Compound & Space group & Case & Method & Remark & Result & expt. \\
\hline
Cs2 F6 Hg1 Mn1 & Fm$\bar{3}$m & - & DFT (PBE) & - & formation energy per atom -2.4 eV atom⁻¹ & - \\
FePtNi6 & P4/mmm & Au substituting for Ni (next to 8 Ni and 4 Pt), 16.7% Au & DFT-LDA & - & DOS within ~0.4 eV of E$_{F}$ 1.186 states/eV per atom; degree of spin polarisation around E$_{F}$ -37.02 %; total spin magnetic moment of the cell 5.762 μB; largest local spin magnetic moment μ$_{spin}$ 2.741 μB & - \\
ZnSnO3 & R32 & neutral O vacancy (site 1 of 2), 40-atom cell & DFT (PBEsol) & - & calculated largest gap near E$_{F}$ 1.590 eV; calculated energy of the lowest unoccupied state relative to the highest occupied state 1.590 eV & undoped ZnSnO3 (R-3): band gap = 3.7 eV (powder, optical absorption) \\
(0 1 0)-oriented Si2 Ti1 Zr1 surface & Pmc2$_{1}$ & 15.4 Å film & DFT-LDA & - & E$_{vac}$ − E$_{F}$ 3.7 eV & - \\
(1 0 0)-oriented Hf1 O6 Sn1 Sr2 surface & I4/m & 5.8 Å film & DFT (PBEsol) & - & electron affinity 2.2 eV & - \\
Ga3 In3 S3 Se2 Te1 & - & 2D form & HSE06 hybrid DFT & doubtful & electron affinity 3.3 eV & - \\
CdSnI3Br & Cm & sheet, 1 layer & PBE0@PBE & - & calculated energy band gap 3.3 eV & - \\
Ti3VO8 & Cm & - & r2SCAN meta-GGA & - & calculated energy band gap 0.2 eV & - \\
(10$\bar{1}$0)-oriented Mo1 N2 Ta1 surface & P$\bar{3}$m1 & 7.4 Å film & DFT (PBEsol) & - & calculated energy band gap 0.0 eV & - \\
FePtNi2 & Imma & (110) surface, 6.3 Å film & DFT (PBEsol) & - & DOS within ~0.2 eV of E$_{F}$ 0.973 states/eV per atom; degree of spin polarisation around E$_{F}$ -56.75 %; largest local spin magnetic moment μ$_{spin}$ 3.029 μB & - \\
Hg1 Se1 Te5 Zn5 & P3m1 & Ga substituting for Zn (site 2 of 5), 1 in 15 & HSE06 hybrid DFT & doubtful & total spin magnetic moment of the cell 0.500 μB; largest local spin magnetic moment μ$_{spin}$ 0.125 μB & - \\
Ni2In3 & P-3m1 & - & DFT (PBE) & - & cell length a 4.440 Å; c-axis length 5.350 Å; crystal density 8.396 g/cm3; mean nearest-neighbour distance 2.652 Å; average distance between In and its 6 nearest neighbours 2.754 Å & a = 4.39, c = 5.3 Å (δ', D5_13) \\